Computed values

formula  space group  system  functional  result  measured
Li3Sb  Fm-3m  -  PBEsol  lattice parameter along the a axis 6.491 angstrom; D_calc 3.463 g/cm3; mean distance to the closest neighbouring atom 2.811 angstrom; minimum distance from Sb to its nearest neighbors 2.811 angstrom; longest Sb–neighbour distance in the first coordination sphere 2.811 angstrom  a = 6.572 Å (β, BiF3 type, low-temperature phase, below 923 K), density = 3.29 g/cm³ (β)
B1 CaS  -  -0.8% biaxial strain in the (111) plane  PBEsol  lattice parameter along the a axis 5.613 angstrom; D_calc 2.710 g/cm3; mean distance to the closest neighbouring atom 2.806 angstrom; minimum distance from S to its nearest neighbors 2.806 angstrom; longest S–neighbour distance in the first coordination sphere 2.806 angstrom; (111) out-of-plane strain 0.584 %  unstrained CaS (face-centred cubic, Fm-3m): a = 5.686 Å; unstrained CaS (oldhamite, Fm-3m): density = 2.602 g/cm³ (X-ray)
2H-SiC  P63mc, #186  -  PBEsol  lattice parameter along the a axis 3.076 angstrom; lattice parameter c 5.048 angstrom; D_calc 3.220 g/cm3; mean distance to the closest neighbouring atom 1.883 angstrom; minimum distance from Si to its nearest neighbors 1.883 angstrom; longest Si–neighbour distance in the first coordination sphere 1.897 angstrom  a = 3.082, c = 5.039 Å (α, hexagonal), density = 3.18 g/cm³ (α (2H), single crystal, whiskers)
ordered Ta0.5Nb0.5Mo  P2/m, #10  -  PBEsol  lattice parameter along the a axis 2.795 angstrom; cell parameter along the b axis 4.459 angstrom; lattice parameter c 5.308 angstrom; D_calc 11.85 g/cm3; mean distance to the closest neighbouring atom 2.742 angstrom; β (conventional cell) 99.45 degrees  -
CuAl4  I4/m, #87  -  PBEsol  lattice parameter along the a axis 6.181 angstrom; lattice parameter c 3.937 angstrom; D_calc 3.786 g/cm3; mean distance to the closest neighbouring atom 2.726 angstrom  -
fluorite-type AuGa2  -  -  PBEsol  lattice parameter along the a axis 6.085 angstrom; D_calc 9.915 g/cm3; mean distance to the closest neighbouring atom 2.635 angstrom  a = 6.063 Å (fluorite)
rock-salt MgSe  -  -  PBEsol  lattice parameter along the a axis 5.450 angstrom; D_calc 4.239 g/cm3; mean distance to the closest neighbouring atom 2.725 angstrom; shortest Mg nearest-neighbor distance 2.725 angstrom  a = 5.462 Å (rock salt), density = 4.21 g/cm³ (rock salt)
YScAlN3  P3m1, #156  -2% biaxial strain in the (0001) plane  PBEsol  lattice parameter along the a axis 3.116 angstrom; lattice parameter c 7.771 angstrom; D_calc 5.155 g/cm3; mean distance to the closest neighbouring atom 2.185 angstrom; minimum distance from N to its nearest neighbors 2.112 angstrom; longest N–neighbour distance in the first coordination sphere 2.324 angstrom  -
δ-AuSn  -  -  PBEsol  lattice parameter along the a axis 4.336 angstrom; lattice parameter c 5.534 angstrom; D_calc 11.63 g/cm3; mean distance to the closest neighbouring atom 2.814 angstrom; minimum distance from Sn to its nearest neighbors 2.860 angstrom; longest Sn–neighbour distance in the first coordination sphere 2.860 angstrom  a = 4.322, c = 5.523 Å (hP4), density = 11.6 g/cm³ (NiAs type)
ordered ZnSe0.5Te0.5  P-4m2, #115  +1% uniaxial strain along [001]  PBEsol  lattice parameter along the a axis 4.132 angstrom; lattice parameter c 5.900 angstrom; D_calc 5.562 g/cm3; mean distance to the closest neighbouring atom 2.509 angstrom; minimum distance from Se to its nearest neighbors 2.478 angstrom; longest Se–neighbour distance in the first coordination sphere 2.478 angstrom  -
LaRu2Si2  I4/mmm, #139  -  PBEsol  lattice parameter along the a axis 4.199 angstrom; lattice parameter c 9.849 angstrom; D_calc 7.597 g/cm3; mean distance to the closest neighbouring atom 2.546 angstrom  a = 4.22, c = 9.951 Å (diffraction)
Ti2TaRu3  P4/mmm, #123  -  PBEsol  lattice parameter along the a axis 3.069 angstrom; lattice parameter c 9.276 angstrom; D_calc 11.02 g/cm3; mean distance to the closest neighbouring atom 2.654 angstrom  -
AlB2-type HfB2  -  -  PBEsol  lattice parameter along the a axis 3.128 angstrom; lattice parameter c 3.445 angstrom; D_calc 11.38 g/cm3; mean distance to the closest neighbouring atom 2.036 angstrom; minimum distance from Hf to its nearest neighbors 2.496 angstrom; longest Hf–neighbour distance in the first coordination sphere 2.496 angstrom  a = 3.133, c = 3.463 Å (polycrystal, 91.4% dense, X-ray diffraction), density = 11.2 g/cm³ (AlB2 type, X-ray density)
fluorite-type SrCl2  -  at 1.5 GPa  PBEsol  lattice parameter along the a axis 6.831 angstrom; D_calc 3.303 g/cm3; mean distance to the closest neighbouring atom 2.958 angstrom; minimum distance from Sr to its nearest neighbors 2.958 angstrom; longest Sr–neighbour distance in the first coordination sphere 2.958 angstrom; ΔV/V -3.555 %  SrCl2 (Fm-3m) at ambient pressure: density = 3.1 g/cm³; SrCl2 (cubic, Fm-3m) at ambient pressure: a = 7 Å
Ga2AlNAs2  I-4m2, #119  -1% biaxial strain in the (001) plane  PBEsol  lattice parameter along the a axis 3.706 angstrom; lattice parameter c 15.92 angstrom; D_calc 5.017 g/cm3; mean distance to the closest neighbouring atom 2.238 angstrom; minimum distance from Al to its nearest neighbors 2.392 angstrom; longest Al–neighbour distance in the first coordination sphere 2.392 angstrom  -
BaRh2P2  I4/mmm, #139  -  PBEsol  lattice parameter along the a axis 3.904 angstrom; lattice parameter c 12.57 angstrom; D_calc 7.023 g/cm3; mean distance to the closest neighbouring atom 2.535 angstrom  a = 3.939, c = 12.576 Å (ThCr2Si2-type tetragonal, ceramic, 300 K, powder XRD)